First-principles data

GdMg$_{2}$Cu$_{3}$ (P4/mmm, tetragonal)
functional: r2SCAN
G-modulus: 31 GPa
Young's modulus: 81 GPa

Fe4Co3Ir (Im-3m)
functional: r2SCAN
magnetic moment: 2.37 μB per atom

GdAu2Si2 (I4/mmm)
functional: PBE
maximum on-site magnetic moment: 6.93 Bohr magnetons
magnetic polarization J: 0.00 T
absolute spin polarisation at the Fermi level: 0.0 %
energy of the lowest non-ferromagnetic order relative to the ferromagnetic state: -2 meV per magnetic atom

ScW$_{2}$CoB$_{4}$ (Immm, orthorhombic)
functional: PBE
bulk modulus B$_{0}$: 238 GPa

EuCr2B6 (Immm)
functional: r2SCAN
heat of formation: -0.48 eV atom⁻¹

KBiPd2O4 (P4/mmm)
functional: HSE06
heat of formation: -0.80 eV atom⁻¹

CaMg7Te16O40 (P222)
functional: HSEsol
heat of formation: -1.56 eV atom⁻¹

Gd$_{6}$PtAg$_{2}$ (P-62m, hexagonal)
functional: r2SCAN
maximum on-site magnetic moment: 7.57 Bohr magnetons
magnetic polarization J: 2.32 T
absolute spin polarisation at the Fermi level: 60 %
energy of the lowest non-ferromagnetic order relative to the ferromagnetic state: 53 meV per magnetic atom

TiGeSe$_{3}$ (Pnma, orthorhombic)
functional: r2SCAN+D4
V/N: 24.0 Å³ per atom

La$_{2}$CCl$_{2}$ (R-3m, rhombohedral)
functional: r2SCAN+D4
calculated lowest direct bandgap: 0.72 eV

Mn$_{2}$Tc$_{3}$O$_{8}$ (R3m, rhombohedral)
functional: r2SCAN+U
ρ$_{calc}$: 5.75 g cm⁻³
formation energy with respect to competing phases: 86 meV per atom

Na2MnIrO6 (R3)
functional: r2SCAN
heat of formation: -1.52 eV atom⁻¹

Li$_{2}$PdGe (F-43m, cubic)
functional: PBE
V/N: 14.0 Å³ per atom

ilmenite-type AgBiO$_{3}$
functional: PBE
V/N: 15.4 Å³ per atom
experiment: volume 14.81 Å³/atom (diffraction)

V2Co5Si3 (I4/m)
functional: r2SCAN
calculated E$_{g}$: 0.00 eV

CaYTl (P6$_{3}$/mmc, hexagonal)
functional: r2SCAN
ρ$_{calc}$: 6.30 g cm⁻³
formation energy with respect to competing phases: 57 meV per atom
cohesive energy per atom: 3.15 eV atom⁻¹
DOS at the Fermi level: 0.23 per eV per atom

Lu3Y2P4 (R-3m)
functional: r2SCAN+rVV10
formation energy with respect to competing phases: 40 meV per atom
DOS at the Fermi level: 0.36 per eV per atom

GdPt$_{3}$Si (P4mm, tetragonal)
functional: PBE
ρ$_{calc}$: 14.06 g cm⁻³
formation energy with respect to competing phases: -73 meV per atom
cohesive energy per atom: 6.04 eV atom⁻¹
DOS at the Fermi level: 0.57 per eV per atom

LuIrSe$_{3}$ (Pnma, orthorhombic)
functional: r2SCAN
heat of formation: -1.12 eV atom⁻¹

NaNi$_{2}$O$_{4}$ (R-3m, rhombohedral)
functional: HSE06
E$_{g}$^HSE06: 1.55 eV

CsBeF$_{3}$ (Pnma, orthorhombic)
functional: HSE06
calculated E$_{g}$: 8.69 eV

cubic BaPtAs
functional: r2SCAN+rVV10
magnetic moment: 0.00 μB per atom

ScTiNbB$_{6}$ (P-6m2, hexagonal)
functional: r2SCAN
heat of formation: -0.99 eV atom⁻¹

ZnMnTiO$_{4}$ (Imma, orthorhombic)
functional: r2SCAN+U
heat of formation: -2.46 eV atom⁻¹